DFT results

At the PBEsol level, MgAl₃ in No. 65 (biaxially strained by -3% in the (001) plane) shows a theoretical energy band gap of 0.00 eV.
At the PBEsol level, chalcopyrite CuInTe₂ shows a volume per atom of 29.4 Å³ per atom. When it is measured, the volume is 29.33 Å³/atom (diffraction).